We ran PBE on O6 Pb1 Sn1 Zr2 (space group Pmm2, No. 25) (+1.5% uniaxial strain along [010], other dimensions held) and found that its reciprocal of the direction-averaged inverse hole effective mass is 0.614 m_0, its strain energy is 1.799 meV per atom and its uniaxial stress σ (positive in tension) is 2.900 GPa.
We ran HSE06 on a freestanding sheet of ordered GaTe$_{0.5}$Se$_{0.5}$ (+4.5% uniaxial strain along a shortest lattice vector, other dimensions held) and found that its calculated band gap is 1.77 eV.
We ran AM05 on Ir7Ge2Si2 (space group P3m1) (remark: doubtful: it includes the strain energy of another functional's geometry) and found that its formation enthalpy is -0.14 eV/atom.
When marcasite iron disulfide (space group Pnnm, No. 58) (+3% biaxial strain in the (001) plane) is calculated with WC, the conduction-band effective mass is 1.51 m_0.
We ran PET-OMat-S (machine-learned potential) on PtNiCu6 (space group P4/mmm) (+4.5% biaxial strain in the (001) plane) and found that its atomic volume is 12.4 Å³/atom.
We ran rSCAN on ordered Sc$_{0.25}$In$_{0.75}$N (space group P3m1, No. 156) (-0.8% biaxial strain in the (0001) plane) and found that its calculated band gap is 0.95 eV.
We ran r²SCAN on rock-salt chromium nitride (space group Fm-3m, No. 225) (remark: not the ground state; doubtful) and found that its average DOS within approximately ±0.2 eV of the Fermi level is 0.297 states/eV per atom.
When ordered InP$_{0.25}$As$_{0.5}$Sb$_{0.25}$ (space group P3m1, No. 156) is calculated with LDA, the atomic volume is 28.4 Å³/atom.
We ran vdW-DF-C09 on Au1 Bi1 S2 (space group Amm2, No. 38) and found that its average DOS within approximately ±0.2 eV of the Fermi level is 0.217 states/eV per atom and its average Fermi velocity is 7.379 10⁵ m/s.
We ran PBE on C15 ScNi$_{2}$ and found that its atomic volume is 13.8 Å³/atom. When it is measured, the volume is 13.72 Å³/atom (diffraction).
When ordered GaP$_{0.25}$As$_{0.75}$ (space group P-43m, No. 215) is calculated with HSE06+D3(BJ), the calculated minimum vertical band gap is 1.765 eV. Measurements on GaP0.25As0.75 (alloy, F-43m) find a band gap of 1.72 eV (film, photoluminescence).
When Se5 Te1 Zn6 (space group P3m1, No. 156) is calculated with PBE, the elastic-constant Debye temperature T$_{D}$ is 254.5 K.